{"formula": "Cr1 Cs1 F7 Fe1", "sg": "P21, #4", "xc": "r2SCAN+rVV10", "calculated band gap [eV]": 1.46}
{"formula": "Hg2 P2 Se6", "sg": "C2/c, #15", "xc": "HSE06+D3", "calculated band gap [eV]": 1.91}
{"formula": "Ag3AuTe2", "sg": "P21", "xc": "DFT (PBE)", "calculated band gap [eV]": 0.44, "lab value": "Ag3AuTe2 (cubic petzite, I4132): band gap 0.58 eV (powder, 300 K, UV-Vis-NIR diffuse reflectance)"}
{"formula": "Hf2 N2 Ni1", "sg": "I4/mmm, #139", "xc": "DFT (PBE)", "calculated band gap [eV]": 0.00}
{"formula": "Cu2Mn3Te4", "sg": "P-42m", "xc": "hybrid DFT (HSE06)", "calculated band gap [eV]": 1.83}
{"formula": "Bi2 Cs1 Li1 Mg2", "sg": "P-3m1, #164", "xc": "hybrid DFT (HSE06)", "calculated band gap [eV]": 1.16}
{"formula": "Cr1 Mn1 Rb1 Se2", "sg": "Cccm, #66", "xc": "hybrid DFT (HSE06)", "calculated band gap [eV]": 1.74}
{"formula": "Be2 C2 Nb1", "sg": "P-3m1, #164", "xc": "DFT (r2SCAN)", "calculated band gap [eV]": 0.00}
{"formula": "Ca1 H1 I1", "sg": "P4/nmm, #129", "xc": "DD-RSH-CAM with spin-orbit coupling", "calculated band gap [eV]": 4.79}
{"formula": "Ag1 F6 Fe1 K2", "sg": "Fm-3m, #225", "xc": "r2SCAN+U", "calculated band gap [eV]": 1.95}
{"formula": "B2 Li1 Na1 O4", "sg": "I-4, #82", "xc": "hybrid DFT (HSE06)", "calculated band gap [eV]": 8.93}
{"formula": "F4 Pd1 Tl2", "sg": "P4/mmm, #123", "xc": "hybrid DFT (HSE06)", "calculated band gap [eV]": 3.01}
{"formula": "Ba1 O6 Ti1 W1", "sg": "P6322, #182", "xc": "hybrid DFT (HSE06)", "calculated band gap [eV]": 4.50}
{"formula": "Al2 Mn2 Th1", "sg": "I4/mmm, #139", "xc": "DFT (r2SCAN)", "calculated band gap [eV]": 0.00}
{"formula": "cubic MgZrF6", "xc": "hybrid DFT (HSE06)", "calculated band gap [eV]": 9.23}
{"formula": "Cu1 Ga1 Mg2 S4", "sg": "Pc, #7", "xc": "hybrid DFT (HSE06)", "calculated band gap [eV]": 3.07}
{"formula": "RbS", "sg": "P-62m", "xc": "hybrid DFT (HSE06)", "calculated band gap [eV]": 2.67}
{"formula": "Cl1 Li7 N2", "sg": "R-3m, #166", "case": "start: r²SCAN", "xc": "GW (G0W0@r2SCAN)", "calculated band gap [eV]": 3.02}
{"formula": "B2 Ba2 Ca1 O6", "sg": "R-3m, #166", "xc": "DD-r2SCANH with spin-orbit coupling", "calculated band gap [eV]": 7.65}
{"formula": "K2 O9 Sr8", "sg": "R-3m, #166", "xc": "r2SCAN+rVV10", "calculated band gap [eV]": 0.72}
{"formula": "Cu1 F4 K1", "sg": "P21/c, #14", "xc": "DFT (r2SCAN)", "calculated band gap [eV]": 1.29}
{"formula": "ordered ReO3-type FeZrF6", "xc": "hybrid DFT (HSE06)", "calculated band gap [eV]": 3.30}
{"formula": "Mg2Al2SbN5", "sg": "Pna21", "xc": "hybrid DFT (HSE06)", "calculated band gap [eV]": 3.59}
{"formula": "Y2MgSeS3", "sg": "Cmcm", "xc": "DFT (r2SCAN)", "calculated band gap [eV]": 2.39}